Compound	Symmetry	System	Method	Remark	Result	observed
MoBaO$_2$S	P4/mmm	on the lattice of SrMoO2S	WC	-	density of states within about 0.2 eV of the Fermi level 0.480 states/eV per atom	-
PtRu	R$\bar{3}$m	-0.5% biaxial strain in the (0001) plane	LDA (VWN)	-	density of states within about 0.2 eV of the Fermi level 1.425 states/eV per atom; mean Fermi velocity 4.289 10⁵ m/s	-
Heusler SnFeRu$_2$	-	+2.4% biaxial strain in the (001) plane	DFT (LDA)	-	density of states within about 0.2 eV of the Fermi level 0.860 states/eV per atom; mean Fermi velocity 2.893 10⁵ m/s; spin polarisation near the Fermi level 36.68 %; largest spin moment on one atom 2.972 μB	unstrained SnFeRu2 (Fm-3m): ordered moment 3.16 μB (for Fe, 15 K, neutron powder diffraction)
AlBiLa$_2$O$_6$	P4/mmm	-	DFT-PBEsol	-	density of states within about 0.2 eV of the Fermi level 0.206 states/eV per atom	-
1T-NiTe$_2$	P$\bar{3}$m1	+1.5% biaxial strain in the (10-10) plane	DFT (LDA)	-	density of states within about 0.2 eV of the Fermi level 0.525 states/eV per atom; mean Fermi velocity 6.095 10⁵ m/s; energy relative to the unstrained cell 3.367 meV/atom; mean in-plane stress, positive in tension 1.719 GPa	-
NiCoCu$_2$	P2/m	-	DFT-PBEsol	-	density of states within about 0.2 eV of the Fermi level 1.061 states/eV per atom; mean Fermi velocity 2.508 10⁵ m/s; spin polarisation near the Fermi level -64.75 %; largest spin moment on one atom 1.668 μB	-
BaSnSe2Te	-	sheet	DFT-r2SCAN	-	density of states within about 0.2 eV of the Fermi level 1.149 states/eV per atom	-
SnLaLi$_2$	Fm$\bar{3}$m	-	DFT-r2SCAN	-	density of states within about 0.2 eV of the Fermi level 0.328 states/eV per atom; mean Fermi velocity 6.910 10⁵ m/s	-
SnSi$_2$CGe$_2$	P3m1	-	DFT-PBE	-	density of states within about 0.2 eV of the Fermi level 0.275 states/eV per atom	-
RuSc$_3$C$_4$	Immm	-	DFT-r2SCAN	-	density of states within about 0.2 eV of the Fermi level 0.316 states/eV per atom	-
WTaC$_2$	R$\bar{3}$m	+3.6% uniaxial strain along [0001]	DFT-PBE	-	density of states within about 0.2 eV of the Fermi level 0.387 states/eV per atom; mean Fermi velocity 7.543 10⁵ m/s; energy relative to the unstrained cell 17.84 meV/atom; uniaxial stress, positive in tension 14.35 GPa	-
InBSb$_2$	R3m	-	DFT-PBEsol	-	density of states within about 0.2 eV of the Fermi level 0.216 states/eV per atom; mean Fermi velocity 4.666 10⁵ m/s	-
NbTiN$_2$	P4/mmm	+0.8% biaxial strain in the (110) plane	DFT-PBEsol	-	density of states within about 0.2 eV of the Fermi level 0.474 states/eV per atom; energy relative to the unstrained cell 2.661 meV/atom; mean in-plane stress, positive in tension 6.082 GPa	-
Na$_2$Mg$_3$P$_2$S	P4/mmm	on the lattice of Mg3Ag2P2S	DFT-r2SCAN	-	density of states within about 0.2 eV of the Fermi level 0.192 states/eV per atom	-
NbZr$_2$O$_6$	P$\bar{3}$m1	+1% biaxial strain in the (0001) plane	DFT-PBE	-	density of states within about 0.2 eV of the Fermi level 0.665 states/eV per atom; energy relative to the unstrained cell 1.711 meV/atom; mean in-plane stress, positive in tension 2.507 GPa	-
Mo$_2$VTaSe$_8$	-	2D form	DFT-PBE	-	density of states within about 0.2 eV of the Fermi level 0.615 states/eV per atom; spin polarisation near the Fermi level -3.08 %; largest spin moment on one atom 0.377 μB	-
Co$_2$RuIr	P4/mmm	-	LDA (VWN)	-	density of states within about 0.2 eV of the Fermi level 1.372 states/eV per atom; mean Fermi velocity 3.767 10⁵ m/s; spin polarisation near the Fermi level 0.69 %; largest spin moment on one atom 0.780 μB	-
PdCoSi$_2$	Pmc2$_1$	-	DFT-PBE	-	density of states within about 0.2 eV of the Fermi level 0.313 states/eV per atom	-
ordered IrNiSi$_{0.5}$Ge$_{1.5}$	Pm	at 8 GPa	AM05	doubtful: the k-mesh, or the interpolation on it, may be too coarse	density of states within about 0.2 eV of the Fermi level 0.350 states/eV per atom	-
Ru$_4$Nb$_3$Ti	Cmmm	+1% uniaxial strain along [100]	DFT-PBEsol	-	density of states within about 0.2 eV of the Fermi level 1.030 states/eV per atom	-
Pt2Si	P-62m	-4.5% biaxial strain in the (0001) plane, other dimensions held	rev-vdW-DF2	-	density of states within about 0.2 eV of the Fermi level 0.200 states/eV per atom	-
ordered Hf$_{0.5}$Zr$_{0.5}$N	Pmmn	+2% biaxial strain in the (001) plane, other dimensions held	DFT-PBE	-	density of states within about 0.2 eV of the Fermi level 0.291 states/eV per atom; energy relative to the unstrained cell 17.26 meV/atom; mean in-plane stress, positive in tension 11.35 GPa	-
L12 Zn$_3$Ti	-	+1% uniaxial strain along [110]	DFT (LDA)	-	density of states within about 0.2 eV of the Fermi level 0.743 states/eV per atom; mean Fermi velocity 3.563 10⁵ m/s; energy relative to the unstrained cell 0.237 meV/atom; uniaxial stress, positive in tension 0.711 GPa	-
NbTiGe$_2$	Cmmm	-1% biaxial strain in the (001) plane	DFT-PBEsol	-	density of states within about 0.2 eV of the Fermi level 0.528 states/eV per atom; mean Fermi velocity 4.256 10⁵ m/s; energy relative to the unstrained cell 1.684 meV/atom; mean in-plane stress, positive in tension -1.825 GPa	-